DFT results

## Sc2PdAg (No. 123)
BEEF-vdW results
remark: without LO-TO splitting
maximum zone-center phonon frequency (no LO-TO splitting): 226 1/cm

## Ga2Te5 (No. 87), uniaxial strain ∥ [001]: -1.2%
r²SCAN+D4 results
calculated band gap Eg: 1.32 eV
observed: Ga2Te5 (I4/m): smallest direct gap 1.36 eV (film, optical absorption corrected for scattering)

## Mg2ZnO3 (No. 15)
PBEsol results
calculated direct band gap: 2.904 eV

## ordered Sn0.1Si0.9 (No. 82)
PET-OMAD-S (machine-learned potential) results
volume: 21.2 Å^3/atom